Simulation summary

Formula	Space group	System	Functional	Remark	Result	expt.
Zr$_2$TaSiC$_4$	P3m1, no. 156	(11$\bar{2}$0) biaxial strain, ε = +3%	MACE-MPA-0 (machine-learned potential)	-	energy relative to the unstrained structure 18.80 meV per atom; average in-plane stress (tensile positive) 7.068 GPa	-
YHOSe	P2$_1$/m, no. 11	-	PBEsol	-	wavenumber of the lowest-lying optical phonon at the Brillouin zone centre (negative if imaginary) 92.23 cm⁻¹; average ε$_∞$ 5.670; polarization-averaged long-wavelength refractive index 2.381	-
Al2NP	P-4m2	-	PET-OMat-S (machine-learned potential)	-	formation energy from the elements -0.80 eV/atom	-
Al2Ga2SnAs2Se	C2	-	HSE06	-	atomic volume 25.0 Å³/atom	-
V$_2$Se	P4/nmm, no. 129	-	PBEsol+DMFT	-	highest long-lived on-site d-electron moment in the paramagnetic (PM) phase 0.270 μB; maximum instantaneous local moment of a d shell 1.904 μB; m*/m$_{band}$ 1.304	-
BeHgMgTe$_3$	Imm2, no. 44	-	r2SCAN	-	formation energy from the elements -0.51 eV/atom	-
TiCu$_5$	F$\bar{4}$3m, no. 216	-	PBEsol	without LO-TO splitting	maximum zone-center phonon frequency (no LO-TO splitting) 402 cm⁻¹	-
CdPbN$_2$	I$\bar{4}$2d, no. 122	-	r2SCAN	-	ρ 8.489 g/cm3; mean nearest-neighbour (NN) spacing 2.210 Å; unit-cell edge length a 5.175 Å; c 10.16 Å; avg. NN distance at the Pb site (4 neighbors) 2.193 Å	-
SrAl2S4	I422	-	HSE06	-	calculated E$_{gap}$ 4.97 eV	-
ZrTi$_2$S$_5$Se	Cm, no. 8	fixed ZrSn$_2$S$_5$Se cell	HSE06	-	calculated minimum vertical band gap 1.275 eV	-
Y4Ag3AuTe2	Imm2	-	PBEsol	-	mean nearest-neighbour (NN) distance of gold for a coordination number of 3 2.629 Å	-
Ag$_2$CdSnSe$_2$Te$_2$	Fmm2, no. 42	-	HISS	-	calculated minimum vertical band gap 0.661 eV	-
Al$_5$P$_2$AsBi$_2$	I$\bar{4}$m2, no. 119	-	GW (G0W0@r2SCAN)	-	calculated minimum vertical band gap 1.082 eV	-
Ga2Al5P4Sb3	R3m	-	HSE06	-	calculated minimum vertical band gap 0.514 eV; m$_h$* (harmonic average over directions) 0.235 m0	-
Co$_6$In$_2$CN	Fm$\bar{3}$m, no. 225	-	PBEsol	-	alloy formation enthalpy from the Pm$\bar{3}$m parent compounds Co$_3$InN and Co$_3$InC 9.593 meV per atom; Poisson's ratio (Hill) 0.301; polycrystalline longitudinal sound velocity 6.295 km s⁻¹; transverse acoustic velocity v$_T$ in polycrystalline form 3.358 km s⁻¹; Θ$_D$ (elastic) 503.8 K	-
Ga$_4$P$_3$Bi	P$\bar{4}$3m, no. 215	-	r2SCAN	-	ρ 5.297 g/cm3; mean nearest-neighbour (NN) spacing 2.433 Å; unit-cell edge length a 5.668 Å; avg. NN distance at the Bi site (4 neighbors) 2.604 Å	-
Cd$_3$Hg$_3$S$_4$Te$_2$	P3m1, no. 156	-	r2SCAN	-	wavenumber of the lowest-lying optical phonon at the Brillouin zone centre (negative if imaginary) 14.10 cm⁻¹; lattice thermal conductivity perpendicular to the c axis at 300 K 1.012 W m-1 K-1	-
Mn$_3$Sn	Fm$\bar{3}$m, no. 225	-	HSE06	not the ground state	atomic volume 18.1 Å³/atom	Mn3Sn (P63/mmc): volume 15.77 Å³/atom (diffraction)
FePdCu2	P4mm	-1% uniaxial strain along [100]	MACE-MPA-0 (machine-learned potential)	-	atomic volume 12.9 Å³/atom	-
ordered CuIn$_{0.5}$Ga$_{0.5}$S$_2$	I$\bar{4}$, no. 82	-0.75% [110] uniaxial strain	r2SCAN	-	atomic volume 19.8 Å³/atom	-
TaZrMo$_4$	F$\bar{4}$3m, no. 216	-	HSE06	-	density of states N(E) averaged over approximately E$_F$ ± 0.2 eV 0.430 states/eV per atom; polycrystalline shear modulus in the Voigt-Reuss-Hill approximation 76.06 GPa; E$_{VRH}$ 205.8 GPa; elastic modulus C$_{11}$ 316.4 GPa; elastic modulus C$_{12}$ 191.6 GPa; elastic modulus C$_{44}$ 86.82 GPa	-
CsSbS$_2$	R$\bar{3}$m, no. 166	-	PBEsol	-	wavenumber of the lowest-lying optical phonon at the Brillouin zone centre (negative if imaginary) 37.10 cm⁻¹	-
GaAl$_2$P$_3$	P3m1, no. 156	under 1.5 GPa	PET-MAD-S 1.6 (machine-learned potential)	-	atomic volume 20.1 Å³/atom	-
RaCd$_2$Bi$_2$	P$\bar{3}$m1, no. 164	-	PET-MAD-S 1.6 (machine-learned potential)	-	polycrystalline shear modulus in the Voigt-Reuss-Hill approximation 16.13 GPa; E$_{VRH}$ 43.01 GPa; elastic modulus C$_{11}$ 76.86 GPa; elastic modulus C$_{12}$ 24.98 GPa; elastic modulus C$_{13}$ 28.16 GPa; elastic modulus C$_{33}$ 70.99 GPa	-